Calculated properties

DFT (r2SCAN) predicts that tetragonal scandium iron gallium boride (Sc2Fe5GaB2) (P4/mbm) has a volume of 12 Å³/atom. DFT (r2SCAN) predicts that MnPt2Ag (P4/mmm) has a volume of 15 Å³/atom. DFT (r2SCAN) predicts that Rb2Pa2O5F2 (I4/mmm) has a volume of 20 Å³/atom. DFT (r2SCAN) predicts that KRa4F10 (I4/m) has a volume of 21 Å³/atom. r2SCAN+rVV10 gives monoclinic cesium lithium lanthanum chloride (CsLiLaCl5) (C2/c) a volume of 33 Å³/atom. DFT (r2SCAN) gives monoclinic Pd3Cu2Au4 intermetallic (C2/m) a volume of 15 Å³/atom. r2SCAN+U predicts that monoclinic cesium manganate (Cc) has a volume of 21 Å³/atom. Measurements on Cs2MnO4 (Pnma) find a volume of 20.99 Å³/atom (diffraction). DFT (r2SCAN) gives K2PdC2 (P-3m1) a volume of 24 Å³/atom. DFT (r2SCAN) predicts that monoclinic lithium cadmium uranium selenide (Li2CdUSe4) (P2/m) has a volume of 23 Å³/atom. DFT (r2SCAN) gives tetragonal CeCrPO (P4/nmm) a volume of 16 Å³/atom. DFT (r2SCAN) predicts that tetragonal dysprosium oxytelluride (I4/mmm) has a volume of 19 Å³/atom. Experimentally, it has a volume of 19.09 Å³/atom (diffraction). r2SCAN+U gives monoclinic rubidium bismuth plutonium oxide (Rb3BiPu2O9) (C2) a volume of 17 Å³/atom. r2SCAN+U predicts that triclinic silver cobalt fluoride (Ag4CoF7) (P-1) has a volume of 14 Å³/atom. DFT (r2SCAN) gives monoclinic BaSr2Y2Cu2PtO10 (Cm) a volume of 14 Å³/atom. r2SCAN+rVV10 predicts that tetragonal copper nickel telluride (CuNiTe2) (P-4m2) has a volume of 21 Å³/atom. DFT (r2SCAN) predicts that tetragonal lanthanum nickel bismuth arsenide (LaNi2BiAs) (P4/nmm) has a volume of 20 Å³/atom.